{"formula": "cubic PtSnSe", "sg": "P2₁3, #198", "xc": "HSE06 with spin-orbit coupling where it matters, at 300 K", "electron density-of-states effective mass (HSE06) [mₑ]": 2.57}
{"formula": "Ca3Au2Bi2", "sg": "Cmmm", "case": "gap: HSE06, wavelength: 248, period: 100, width: 30, height: 150", "xc": "PBEsol, with independent particles", "optical constant n of the film at a wavelength of 248 nm": 1.35, "imaginary part of the film's refractive index at 248 nm": 1.98}
{"formula": "orthorhombic LaAgO₃", "sg": "Pnma, #62", "xc": "r2SCAN", "formation energy per atom [eV per atom]": -1.94}
{"formula": "double perovskite Ca₂ScTaO₆", "xc": "HSE06", "theoretical band gap [eV]": 5.46}
{"formula": "TiNiIr2", "sg": "P4/mmm", "xc": "r2SCAN", "formation energy per atom [eV per atom]": -0.69}
{"formula": "Nb3GeC", "sg": "Cmcm", "xc": "phonons alone in r2SCAN, at 300 K", "electron λ_mfp (300 K, r2SCAN, any SOC correction applied) [nm]": 4.1, "ρph(300 K) from r2SCAN with any SOC correction [micro-ohm cm]": 46.87}
{"formula": "tetragonal Ni₄(PO₄)₃", "sg": "I4̄2d, #122", "case": "temperature: 100, grain: 60", "xc": "Boltzmann equation in r2SCAN+U", "average frequency-normalised phonon broadening at 100 K from r2SCAN+U Boltzmann transport calculations [%]": 0.26, "relative contribution of phonon coherences to the lattice thermal conductivity at 100 K (BTE, r2SCAN+U) [%]": 0.73}
{"formula": "monoclinic LiAgCl₄", "sg": "C2/c, #15", "xc": "Boltzmann equation in r2SCAN+rVV10", "relative coherence contribution to the lattice thermal conductivity at room temperature (BTE, r2SCAN) [%]": 14.40, "κL,max/κL,min (r2SCAN+vdW, 300 K)": 2.61, "smallest principal value of the lattice thermal conductivity tensor at room temperature from the Boltzmann transport equation with r²SCAN [W m-1 K-1]": 0.58, "r2SCAN+vdW average phonon linewidth-to-frequency ratio at room temperature [%]": 7.9, "orientation-averaged phonon thermal conductivity at room temperature from r²SCAN Boltzmann transport calculations [W m-1 K-1]": 1.14}
{"formula": "triclinic Ca₂Co(SO₃)₃", "sg": "P1̄, #2", "xc": "r2SCAN+U", "remark": "without scattering by spins", "BTE-calculated LTC along the a axis at room temperature using r2SCAN+U [W m-1 K-1]": 2.06, "lattice contribution to the thermal conductivity along b at room temperature (Peierls–Boltzmann equation, r2SCAN with a Hubbard U correction) [W m-1 K-1]": 1.62, "κL along c at room temperature (r2SCAN+U, phonon BTE) [W m-1 K-1]": 2.11, "maximum directional κL at room temperature from the r2SCAN+U phonon Boltzmann transport equation [W m-1 K-1]": 2.19, "directionally averaged isotopically pure lattice thermal conductivity κ_lat at room temperature from the Boltzmann transport equation with r²SCAN+U [W m-1 K-1]": 1.95}
{"formula": "kesterite Cu₂ZnSnS₄", "case": "temperature: 300, grain: 20", "xc": "PBEsol", "largest eigenvalue of the κl tensor at room temperature (Peierls–Boltzmann equation, DFT-PBEsol) [W m-1 K-1]": 12.39, "orientation-averaged κph at room temperature with all elements monoisotopic, from PBEsol Boltzmann transport [W m-1 K-1]": 12.43, "PBEsol-BTE ratio of four-phonon to total scattering for heat-transporting modes at room temperature [%]": 20.9, "phonon mean free path at 50% cumulative lattice thermal conductivity at room temperature (BTE, PBEsol) [nm]": 213.6, "κL along a at room temperature (PBEsol, phonon BTE) [W m-1 K-1]": 12.13, "lattice thermal conductivity along the b axis at room temperature from the Boltzmann transport equation with PBEsol [W m-1 K-1]": 12.13, "measured": "thermal conductivity = 4.72 W/(m K) (300 K)"}
{"formula": "triclinic K₃Ge₃N₅", "sg": "P1̄, #2", "xc": "r2SCAN", "formation energy per atom [eV per atom]": -0.18}
{"formula": "BC8 Si", "xc": "r2SCAN", "formation energy per atom [eV per atom]": 0.19}
{"formula": "orthorhombic Cs₃IO₅", "sg": "Cmcm, #63", "xc": "r2SCANh, of the electrons alone, at long wavelengths", "n_max − n_min": 0.043, "n": 1.680}
{"formula": "rhombohedral Zn₃Al₂Se₆", "sg": "R3, #146", "xc": "strained cells' levels (r2SCAN, without spin-orbit coupling)", "deformation potential E_def of the valence band [eV]": 1.2}
{"formula": "rhombohedral CaAg₂(CO₃)₂", "sg": "R3̄, #148", "xc": "optB86b-vdW", "mean atomic volume [A^3/atom]": 12.5}
{"formula": "rhombohedral Zr₆Ti₁₂O", "sg": "R3̄m, #166", "xc": "r2SCAN", "mean atomic volume [A^3/atom]": 18.5}
{"formula": "(123)-oriented tetragonal ordered Mg₀.₅Hg₀.₅Sn₀.₅Si₀.₅P₂ surface", "sg": "I4̄, #82", "xc": "r2SCAN", "remark": "may be polar", "surface energy [J/m^2]": 0.82}
{"formula": "monoclinic Ba₈Mn₈O₂₁", "sg": "Pm, #6", "case": "gap: HSE06, wavelength: 589, thickness: 500", "xc": "r2SCAN+U with independent particles and HSE06's gap, at long wavelengths", "n(0) (IPA)": 2.21, "long-wavelength birefringence in the independent-particle approximation": 0.079}
{"formula": "rhombohedral ordered CdTe₀.₂₅S₀.₇₅", "sg": "R3m, #160", "xc": "r2SCAN", "theoretical band gap [eV]": 0.25}
{"formula": "monoclinic KC₂O₂N₅", "sg": "P2₁/c, #14", "xc": "r2SCAN", "high-frequency dielectric constant": 2.67, "minimum optical phonon frequency at q = 0 [1/cm]": 32, "highest optical phonon frequency for q → 0 including the nonanalytic term [1/cm]": 1642, "average frequency of the IR-active modes [1/cm]": 98}
{"formula": "hexagonal InGa₃Se₄", "sg": "P6₃mc, #186", "xc": "HSE06+D3", "remark": "relaxed again to a c axis 6% shorter than its try's", "highest Γ-point phonon frequency without LO–TO splitting (HSE06) [1/cm]": 312, "relative contribution of the most intense peak to the total infrared intensity at the HSE06 level [%]": 38, "IR intensity of the strongest mode (HSE06) [km/mol per formula unit]": 431, "HSE06 total integrated infrared absorption intensity per unit volume [km/mol per Å³]": 5.78, "HSE06 frequency of the most intense IR mode [1/cm]": 217}
{"formula": "(011̄5)-oriented rhombohedral ordered Hf₀.₈Zr₀.₂N surface", "sg": "R3m, #160", "xc": "r2SCAN", "surface energy [J/m^2]": 2.09}
{"formula": "orthorhombic Ca₂In₂O₅", "sg": "Pnma, #62", "xc": "r2SCAN", "density ρ [g cm⁻³]": 5.07, "energy relative to the most stable decomposition products [meV/atom]": 70, "cohesive energy per atom [eV per atom]": 4.98}
{"formula": "hexagonal LaPdSiH", "sg": "P6̄m2, #187", "xc": "r2SCAN", "theoretical band gap [eV]": 0.00}
{"formula": "cubic Sr₂OsH₆", "sg": "Fm3̄m, #225", "xc": "r2SCAN", "theoretical band gap [eV]": 2.78}
{"formula": "tetragonal RbAgSn", "sg": "I4/mmm, #139", "xc": "the bands' velocities (r2SCAN, with PBEsol's spin-orbit correction)", "r2SCAN plasma frequency [eV]": 3.20}
{"formula": "wurtzite AlN", "xc": "r2SCAN+rVV10", "density ρ [g cm⁻³]": 3.28, "energy relative to the most stable decomposition products [meV/atom]": -1654, "cohesive energy per atom [eV per atom]": 5.95, "measured": "density = 3.255 g/cm³ (hexagonal, 298 K), cohesive energy = 5.76 eV per atom (heats of formation)"}
{"formula": "Sc5Pb3", "sg": "P63/mcm", "xc": "r2SCAN", "formation energy per atom [eV per atom]": -0.59, "measured": "formation enthalpy = -490.4 kJ/mol (high-temperature direct synthesis calorimetry)"}
{"formula": "rhombohedral Sr₂Zr₇O₁₆", "sg": "R3̄, #148", "xc": "HSE06", "theoretical minimum direct band gap [eV]": 5.83, "theoretical E_gap with SO coupling [eV]": 5.67}
{"formula": "cubic Y₁₂Co₆Bi", "sg": "Im3̄, #204", "xc": "r2SCAN, from the optical spectrum", "plasma frequency of the conduction electrons [eV]": 1.17}
{"formula": "orthorhombic CaNiGe₂", "sg": "Cmcm, #63", "xc": "phonons alone in r2SCAN, at 300 K", "electron MFP at room temperature [nm]": 6.4, "electron-phonon resistivity ρe-ph at room temperature [micro-ohm cm]": 21.91}
{"formula": "orthorhombic ErTeI", "sg": "Pmmn, #59", "xc": "r2SCAN+rVV10", "formation energy per atom [eV per atom]": -1.62}